{"formula": "orthorhombic WTiSe₄", "sg": "Cmmm", "xc": "OFR2", "volume [Å³/atom]": 22}
{"formula": "orthorhombic Y₃Ir", "sg": "Cmcm", "xc": "r²SCAN", "volume [Å³/atom]": 27}
{"formula": "tetragonal Li₅HCl₄", "sg": "I4/mmm", "xc": "GGA-PBEsol", "volume [Å³/atom]": 15}
{"formula": "tetragonal V₅Cr₃", "sg": "P4/mmm", "case": "uniaxially strained by -1% along [110]", "xc": "r²SCAN", "volume [Å³/atom]": 12}
{"formula": "MnFeCoNi", "sg": "I-4m2", "xc": "GGA-PBEsol", "volume [Å³/atom]": 10}
{"formula": "tetragonal ZrWGe", "sg": "P4/nmm", "xc": "revTPSS", "volume [Å³/atom]": 17}
{"formula": "ScNbRuIn", "sg": "P4mm", "xc": "r²SCAN", "volume [Å³/atom]": 19}
{"formula": "hexagonal NiCN₂", "sg": "P6₃/mmc", "xc": "mBEEF", "remark": "not the ground state; doubtful", "volume [Å³/atom]": 9, "experiment": "volume = 9.98 Å³/atom (293 K, diffraction)"}
{"formula": "Na2SrSe2", "sg": "P-3m1", "case": "-1% biaxial strain in the (11-20) plane", "xc": "HSE", "volume [Å³/atom]": 27}
{"formula": "tetragonal In₄GaN₅", "sg": "I4/m", "case": "uniaxially strained by +0.8% along [100]", "xc": "GFN1-xTB (tight binding)", "volume [Å³/atom]": 14}
{"formula": "monoclinic Zr₄NiPdGe₂Si₂", "sg": "Cm", "xc": "HSE", "volume [Å³/atom]": 17}
{"formula": "CaFePtSi2", "sg": "I-4m2", "xc": "GGA-PBEsol", "volume [Å³/atom]": 16}
{"formula": "tetragonal FeCoPd₆", "sg": "P4/mmm", "case": "at 2.5 gigapascals", "xc": "EAM (force field)", "volume [Å³/atom]": 14}
{"formula": "tetragonal In₂Ga₂AsSb₃", "sg": "P4mm", "xc": "mBEEF", "volume [Å³/atom]": 25}
{"formula": "tetragonal LiLa₂AuO₂Te₂", "sg": "P-4m2", "xc": "HSE", "volume [Å³/atom]": 22}
{"formula": "rhombohedral Ti₃MoCu₃", "sg": "R3m", "xc": "MACE-MPA-0 (machine-learned potential)", "volume [Å³/atom]": 15}
{"formula": "cubic MnIrCoPb", "sg": "F-43m", "xc": "r²SCAN", "volume [Å³/atom]": 15}
{"formula": "monoclinic W₅Co₂Ni₅", "sg": "C2/m", "xc": "r²SCAN", "volume [Å³/atom]": 13}
{"formula": "D022 Mn3Ga", "sg": "I4/mmm", "case": "at 4 GPa", "xc": "GGA-PBEsol", "volume [Å³/atom]": 11}
{"formula": "Ru2Co8In5Ga", "sg": "I4/mmm", "xc": "GGA-PBEsol", "volume [Å³/atom]": 14}
{"formula": "trigonal InGa₄AlN₆", "sg": "P3", "case": "uniaxially strained by -1% along [0001]", "xc": "LDA", "volume [Å³/atom]": 12}
{"formula": "tetragonal InAlP₂", "sg": "P-4m2", "case": "at 2 gigapascals", "xc": "r²SCAN", "volume [Å³/atom]": 22}
{"formula": "In5N3As2", "sg": "R3m", "xc": "r²SCAN", "volume [Å³/atom]": 20}
{"formula": "cubic Sn₃P₄", "sg": "P-43m", "case": "at 2 gigapascals", "xc": "r²SCAN", "volume [Å³/atom]": 24}
{"formula": "orthorhombic LaSc₂O₄", "sg": "Cmcm", "xc": "r²SCAN", "volume [Å³/atom]": 13}
{"formula": "tetragonal Ge₂Sn₂STe₃", "sg": "P4mm", "xc": "r²SCAN", "volume [Å³/atom]": 28}
{"formula": "VSn4S10", "sg": "P-3m1", "xc": "r2SCAN+D3(BJ)", "volume [Å³/atom]": 22}
{"formula": "tetragonal Hf₂MnIr₂NiAl₂", "sg": "P-4m2", "xc": "HSE", "volume [Å³/atom]": 15}
{"formula": "BaCaTaNbO6", "sg": "F-43m", "case": "+1% uniaxial strain along [001]", "xc": "HISS+SOC", "volume [Å³/atom]": 13}
{"formula": "tetragonal Cr₅B₃", "sg": "I4/mcm", "case": "at 6 gigapascals", "xc": "MACE-MPA-0 (machine-learned potential)", "volume [Å³/atom]": 9, "experiment": "Cr5B3 (I4/mcm) at ambient pressure: volume = 9.18 Å³/atom (diffraction)"}
{"formula": "A15 Mo3Si", "sg": "Pm-3n", "xc": "MACE-MPA-0 (machine-learned potential)", "volume [Å³/atom]": 15, "experiment": "volume = 14.64 Å³/atom (diffraction)"}
{"formula": "VNiSi3", "sg": "P2/m", "xc": "MACE-MPA-0 (machine-learned potential)", "volume [Å³/atom]": 14}